Simulation summary

Crystal  Symmetry  System  experiment  Method  Remark  Result
IrNi2Si4  R-3m  -  -  GFN1-xTB (tight binding)  -  elastic constant C44 27.60 GPa; Poisson's ratio (Hill average) 0.317; longitudinal speed of sound in a polycrystal 4.439 km/s; transverse speed of sound in a polycrystal 2.299 km/s; elastic Debye temperature 308.0 K
As1 Ni5 Zr1  No. 123  -  -  vdW-DF2  -  formation energy -0.3 eV/atom
SrRhHgGa2  P4/mmm  -  -  vdW-DF  -  density of states within about 0.2 eV of the Fermi level 0.567 states/eV per atom
S7 Se1 Sn4 Zn4  No. 156  -  -  rev-vdW-DF2  -  volume 26 Å³/atom
In3Se2S  P3m1  at 6 GPa  -  HSE06+D3  -  calculated band gap 1.5 eV
Be1 Cd4 S5  No. 82  under biaxial strain of +1.5% in the (001) plane  -  hybrid DFT (HSE06)  -  calculated smallest direct gap 2.526 eV; hole mass (harmonic mean over directions) 0.458 m_e; energy relative to the unstrained cell 1.913 meV/atom; mean in-plane stress, positive in tension 0.994 GPa
CsKLiSb  P21/m  -  -  AM05  -  formation energy -0.5 eV/atom
Sr$_{3}$Bi$_{2}$ (tristrontium dibismuthide)  No. 167  -  -  DFT (r2SCAN)  -  hole mass (harmonic mean over directions) 0.347 m_e
As2 Mg4 P1 Rb1  No. 123  -  -  DFT (r2SCAN)  -  hole mass (harmonic mean over directions) 0.744 m_e; shear modulus (Hill average) 18.03 GPa; Young's modulus (Hill average) 45.22 GPa; elastic constant C11 91.34 GPa; elastic constant C12 14.06 GPa
Cd1 Cl2 O2 Sn2  No. 12  -  -  r²SCAN+rVV10  -  volume 21 Å³/atom
ordered Cd$_{0.6}$Zn$_{0.4}$Te  No. 119  -  -  DFT (PBEsol)  doubtful  mean electronic relative permittivity 9.329; long-wavelength refractive index (mean over directions) 3.054
Ca2 Ir1 O4  No. 139  -  -  LAK  -  formation energy -2.2 eV/atom
Al1 Mg2 O6 V1  No. 146  -  -  SevenNet-l3i5 (machine-learned potential)  -  lowest optical phonon at the zone centre (negative if imaginary) 190.8 cm⁻¹
Al1 Ba1 Ca2  No. 63  -  -  SCAN  doubtful: it includes the strain energy of another functional's geometry  formation energy -0.1 eV/atom
Fe1 O3 Sb1  No. 62  -  -  PET-OMat-S (machine-learned potential)  not the ground state  volume 12 Å³/atom
ordered In$_{0.5}$Ga$_{0.5}$P  No. 156  -  In0.5Ga0.5P (alloy, F-43m): electron mass 0.092 m_e (film, optically detected cyclotron resonance)  DFT (r2SCAN)  -  mean electron effective mass 0.18 m_e